CaCu5-type SrPt5 (+1.2% isotropic strain within the (10-10) plane) was studied in DFT (PBEsol), where its volume per atom equals 19 Å3/atom. When unstrained SrPt5 (P6/mmm) is measured, the volume is 18.35 Å³/atom (diffraction).

In4PbGe3Te4 (Cm) was studied in r²SCAN+rVV10, where its volume per atom equals 33 Å3/atom.

Within revTPSS, lithium calcium arsenide (LiCaAs) (P63/mmc) is found to have a volume per atom of 21 Å3/atom.

BaMgAl2Si (Imm2) was studied in PET-MAD-S 1.6 (machine-learned potential), where its volume per atom equals 24 Å3/atom.

Sc2SSe2 (Immm) (+3% isotropic strain within the (001) plane) was studied in PET-OMat-S+D3(BJ) (machine-learned potential), where its volume per atom equals 23 Å3/atom.

Within HISS, Sn2Pb3S3Se2 (R-3m) is found to have a volume per atom of 27 Å3/atom.

CaCdC4N4S4 (C2) was studied in DFT (PBEsol), where its volume per atom equals 19 Å3/atom.

lanthanum niobium oxide (La5Nb2O12) (C2/m) was studied in DFT (PBEsol), where its volume per atom equals 15 Å3/atom.

Within r²SCAN+D3(BJ), Hf2SnSSe5 (P3m1) (+1.6% axial strain in the [11-20] direction) is found to have a volume per atom of 25 Å3/atom.

intermetallic Mg4Pt3AuGa2 (C2) (+3% isotropic strain within the (001) plane) was studied in HSE06 hybrid DFT, where its volume per atom equals 18 Å3/atom.

indium tin bromide (InSnBr3) (C2/m) was studied in PET-MAD-S 1.6 (machine-learned potential), where its volume per atom equals 36 Å3/atom.

aluminum gallium antimonide (AlGaSb2) (P-4m2) was studied in DFT (PBEsol), where its volume per atom equals 29 Å3/atom.

Within PBEsol+D3(BJ)-ATM, Cd4SSe2Te (P-4m2) (P = 6 GPa) is found to have a volume per atom of 25 Å3/atom.

Within PET-OMat-S (machine-learned potential), Ge5SiN8 (F-43m) (-1.5% isotropic strain within the (111) plane) is found to have a volume per atom of 10 Å3/atom.

intermetallic Ru2Co2Ni (P2/m) (-2% isotropic strain within the (001) plane) was studied in DFT (PBEsol), where its volume per atom equals 12 Å3/atom.

2Ha-tantalum diselenide was studied in DFT-LDA, where its volume per atom equals 21 Å3/atom. When TaSe2 (P63/mmc) is measured, the volume is 21.58 Å³/atom (diffraction).

cubic ReO3 (Pm-3m) was studied in r2SCAN meta-GGA, where its volume per atom equals 13 Å3/atom. When ReO3 (Pm-3m) is measured, the volume is 13.02 Å³/atom (diffraction).

Within r²SCAN+SOC, niobium molybdenum germanide (NbMoGe4) (C2/m) is found to have a volume per atom of 16 Å3/atom.

tantalum molybdenum silicide (Ta2MoSi) (P42/mmc) was studied in r2SCAN meta-GGA, where its volume per atom equals 16 Å3/atom.

Si2CGe (Pmn21) (+1.2% uniaxial strain along [010]) was studied in DFT (PBEsol), where its volume per atom equals 15 Å3/atom.

MgIn2GeN4 (I-42m) (-0.5% isotropic strain within the (100) plane) was studied in HSE06 hybrid DFT, where its volume per atom equals 13 Å3/atom.

InSbS3 (Cmc21) was studied in r²SCAN+D3(BJ), where its volume per atom equals 24 Å3/atom.

Within MS1, intermetallic ZrPtPb (F-43m) is found to have a volume per atom of 22 Å3/atom.

Sn2Pb3Se2Te3 (R3m) was studied in r2SCAN meta-GGA, where its volume per atom equals 32 Å3/atom.